Calculated properties

We ran GGA-PBEsol on MnFe [Pm-3m] and found that its net magnetization is 1.47 Bohr magnetons per atom.
When YScInN3 [P3m1] (-1% uniaxial strain along [0001]) is calculated with GW (G0W0 from PBE), the theoretical energy gap is 1.99 eV.
We ran PBE+U on NaCl-type NdS and found that its electronic density of states near the Fermi level (within about 0.2 eV) is 0.551 states/eV per atom, its mean magnitude of the group velocity on the Fermi surface is 6.874 10⁵ m/s, its spin polarisation of the electronic states near the Fermi level is 28.21 % and its largest on-site spin moment is 3.041 Bohr magnetons.
When gamma′-NbCo3 is calculated with GGA-PBEsol, the electronic density of states near the Fermi level (within about 0.2 eV) is 0.991 states/eV per atom, the mean magnitude of the group velocity on the Fermi surface is 2.664 10⁵ m/s, the arithmetic mean of the Voigt and Reuss shear moduli is 142.8 GPa, the VRH Young's modulus is 362.5 GPa, the elastic tensor component C11 is 399.4 GPa and the elastic tensor component C12 is 193.2 GPa.
We ran PBE+D3(BJ) on Ga4NPAs2 [Ama2] (remark: doubtful: it includes the strain energy of another functional's geometry) and found that its energy relative to the I-4 ordering is 2.802 meV/atom.
When K2NaScF6 [P4/mmm] (+0.8% biaxial strain in the (110) plane) is calculated with DFT-LDA (remark: doubtful), the directional harmonic mean hole mass ⟨1/m_h*⟩⁻¹ is 8.617 m0.
We ran PET-MAD-S 1.6 (machine-learned potential) on TlHF2 [P4/mmm] and found that its ΔE_f is -1.15 eV/atom.
When TiSi2O6 [C222] (P2 order with 67% unlike pairs) is calculated with GGA-PBE, the ΔE relative to the C222 ordered structure (67% unlike pairs) is 0.016 meV/atom.
When MoN [P63/mmc] (+3.6% shear strain between [1-100] and [0001]) is calculated with GGA-PBE, the average distance from each atom to its closest neighbor is 2.135 Å, the shortest bond length from Mo to its first coordination sphere is 2.112 Å and the largest Mo–ligand distance in the first coordination shell is 2.256 Å.
When wurtzite GaP [P63mc] (on the lattice of AlP) is calculated with HSE06@PBE, the theoretical minimum direct energy gap is 2.061 eV. Experimentally, GaP (P63mc) has a band gap of 2.19 eV (nanostructure, film, 10 K, photoluminescence excitation).
We ran SevenNet-0 (machine-learned potential) on HfZrO4 [P4/nbm] and found that its cell volume per atom is 11.3 A^3/atom.
When SnGeSi4 [P3m1] (+1.5% uniaxial strain along [1-100]) is calculated with GFN1-xTB (tight binding), the strain energy is 1.401 meV/atom and the stress along the uniaxial loading direction (positive for tension) is 1.299 GPa.
We ran PBE+D3(BJ) on Ti2SiTe6 [C2/m] (+2% biaxial strain in the (001) plane) and found that its largest Ti–ligand distance in the first coordination shell is 2.797 Å and its strain perpendicular to the (001) plane is -1.768 %.
We ran r²SCAN on ZnSnO3 [R32] and found that its elastic tensor component C13 is 114.6 GPa, its elastic tensor component C33 is 268.8 GPa, its elastic tensor component C44 is 57.85 GPa, its Poisson's ratio ν_H in the Hill approximation is 0.347, its polycrystalline longitudinal elastic wave velocity v_l is 6.204 km/s and its speed of sound (shear waves, polycrystal) is 3.002 km/s.
We ran DFT-LDA on YScAlN3 [Cm] (remark: doubtful: the gap is so narrow that the bands may be inverted) and found that its m_e* is 0.29 m0.
When AuCu3-type ScIn3 [Pm-3m] is calculated with GGA-PBE, the electronic density of states near the Fermi level (within about 0.2 eV) is 0.498 states/eV per atom, the arithmetic mean of the Voigt and Reuss shear moduli is 22.46 GPa, the VRH Young's modulus is 59.65 GPa, the elastic tensor component C11 is 89.59 GPa, the elastic tensor component C12 is 41.73 GPa and the elastic tensor component C44 is 21.54 GPa.
When HfNb2CN2 [P3m1] is calculated with r²SCAN, the electronic density of states near the Fermi level (within about 0.2 eV) is 0.413 states/eV per atom.
We ran DFT-LDA on Ni3Ga [Pm-3m] and found that its lowest zone-center optical phonon frequency (negative if imaginary) is 185.1 1/cm.
When RuCoNi2Ge4 [Pm] (+3% biaxial strain in the (001) plane) is calculated with r²SCAN, the cell volume per atom is 14.2 A^3/atom.
We ran SevenNet-0 (machine-learned potential) on HfTi3O8 [P-4m2] and found that its ΔE_f is -3.08 eV/atom.
When AlBP2 [P-3m1] is calculated with r2SCAN+rVV10, the cell volume per atom is 13.8 A^3/atom.
When NbWCr2N2 [P4mm] is calculated with GGA-PBE, the a-axis length is 2.999 Å, the cell parameter along the c axis is 7.332 Å, the ρ_calc is 10.29 g cm⁻³ and the average distance from each atom to its closest neighbor is 2.067 Å.
We ran PET-OMat-S (machine-learned potential) on Chevrel-phase LiMo6Se8 [R-3] (+3% uniaxial strain along [1-100]) and found that its cell volume per atom is 21.2 A^3/atom.
When MgZnO2 [P3m1] (at 16 GPa) is calculated with GGA-PBEsol, the lowest zone-center optical phonon frequency (negative if imaginary) is 200.3 1/cm and the ε_∞ (isotropic average) is 3.758.